orthorhombic InAlO3 (space group No. 62) by r2SCAN -> density 6.44 g cm⁻³, energy above the lowest-energy combination of other phases 47 meV atom⁻¹, cohesive energy per atom 5.44 eV per atom
monoclinic CrTiO2N (space group No. 9), temperature: 300 by r2SCAN -> Γ_4ph/Γ_total of heat-carrying phonons at 300 K (r2SCAN, BTE) 2.8 %, phonon mean free path at 50% cumulative lattice thermal conductivity at 300 K (BTE, r2SCAN) 58.1 nm
hexagonal ScHf2N3 (space group No. 186) by r2SCAN -> bulk elastic modulus 253 GPa
Al2HfTi5N9H2 (space group P3m1) by r2SCAN -> average volume per atom 9.8 Å³/atom
rhombohedral K2Ta4O11 (space group No. 167), treated as non-magnetic by r2SCAN -> bulk elastic modulus 189 GPa
cubic DyScHg2 (space group No. 225) by r2SCAN -> average volume per atom 23.3 Å³/atom
orthorhombic CaMoO3 by HSE06, on the structure from r2SCAN+U -> electronic part of the relative permittivity (ε_el) 6.62
monoclinic NaRuO2 (space group No. 12) by SCAN -> average volume per atom 10.7 Å³/atom [measured: NaRuO2 (R-3m): volume = 10.84 Å³/atom (diffraction)]